Simulation summary

According to GGA-PBEsol, monoclinic Cu4HfZrTe6 (space group #8) has an E_f of -0.5 eV/atom. At the GGA-PBEsol level, monoclinic K2BaCd2Te4 (space group #12) shows a minimum nearest-neighbour distance of 2.761 Å. At the r²SCAN level, a Mo substitutional on Ir in hexagonal Sr5Ir3O12 (space group #189) (1 in 6) (remark: doubtful: the cells may be in different spin or electronic states, so their differences needn't come from the stated change) shows an a-axis length of 9.848 Å, a c-axis lattice parameter of 3.288 Å, an average bond length at the dopant site (6 nearest neighbors) of 2.003 Å and a volumetric strain based on volume per atom of 0.893 %. According to PET-MAD-S 1.6 (machine-learned potential), monoclinic La2PtGa(010) (space group #11) (10.8 Å film) has a surface formation energy of 1.0 J m⁻². At the PET-OMat-S (machine-learned potential) level, hexagonal HfNb2WN4 (space group #187) (remark: without LO-TO splitting) shows a top zone-centre optical mode of 636 cm⁻¹. According to HSE, a Nb substitutional on Ti in tetragonal Ti2Rh (space group #139) (10% Nb) has a density of states N(E) averaged over approximately E_F ± 0.4 eV of 0.337 states/eV per atom. According to HSE, tetragonal LaBiO2Te(100) (space group #107) (8.1 Å film) has an electron affinity (EA) of 2.1 eV. At the HSE level, tetragonal Rh8Ni(110) (space group #139) (5.6 Å film) shows a work function φ of 4.9 eV. According to r²SCAN+rVV10, monoclinic Ga3BNAs3(010) (space group #8) (9.1 Å film) has an electron affinity (EA) of 4.3 eV. At the WC level, trigonal Rb2LiIrH6(11-20) (space group #164) (11.8 Å film) shows a valence band maximum below the vacuum level of 4.0 eV. According to r²SCAN, a neutral vacancy on the vanadium sublattice in orthorhombic VMo2 (space group #63) (36-atom cell) has an average nearest-neighbor outward relaxation at the defect site of -0.034 Å and a largest displacement of a host atom of 0.046 Å. At the HSE level, the (110) surface of GdCu2In (space group Fm-3m) (9.3 Å film) shows a work function φ of 3.4 eV. According to r²SCAN, the (10-10) surface of ScPdGa (space group P-62m) (6.3 Å film) has a density of states N(E) averaged over approximately E_F ± 0.2 eV of 0.822 states/eV per atom. According to r²SCAN, Ge substituting for As in BaMgAsH (space group P3m1) (1 in 9) has a M_tot per cell of 1 Bohr magnetons and a maximum local spin moment of 0.349 Bohr magnetons. According to HSE, a neutral Zr antisite on the Ni site in tetragonal Zr4NiCu (space group #97) (24-atom cell) has a density of states N(E) averaged over approximately E_F ± 0.4 eV of 0.927 states/eV per atom. At the GGA-PBEsol level, Sc6O5 (space group C2/m) shows a Θ_D (elastic) of 664.2 K. According to SCAN, a 2D slab of monoclinic InRhF6 (space group #12) (2 layers) has a valence band maximum below the vacuum level of 7.7 eV. At the r²SCAN+SOC level, a Cd substitutional on Sn (10-fold site) in hexagonal Pt2Sn3 (space group #194) (4.17% Cd) shows a density of states N(E) averaged over approximately E_F ± 0.4 eV of 0.311 states/eV per atom. According to r²SCAN, a (111) surface slab of Pt (about 9 Å thick, with Co for the outermost Pt) has a work function φ of 4.5 eV. According to TASK, orthorhombic KTlSe3(110) (space group #36) (18.0 Å film) has an electron affinity (EA) of 3.3 eV. At the EAM (force field) level, tetragonal Au5Cu4(001) (space group #139) (5.5 Å film) shows a surface formation energy of 1.3 J m⁻². At the PET-MAD-S 1.6 (machine-learned potential) level, tetragonal SrIn2S4 (space group #97) shows a V/N of 26 A^3/atom. Measurements on SrIn2S4 (Fddd) find a volume of 25.66 Å³/atom (diffraction). According to HSE, a neutral vacancy on the N sublattice (next to 3 Mo, 2 Ta and 1 W) in monoclinic TaWMo2N4 (space group #5) (24-atom cell) has a density of states N(E) averaged over approximately E_F ± 0.4 eV of 0.309 states/eV per atom. According to HSE12s, hexagonal Ag3Zn3In (space group #176) has a density of states N(E) averaged over approximately E_F ± 0.4 eV of 0.216 states/eV per atom.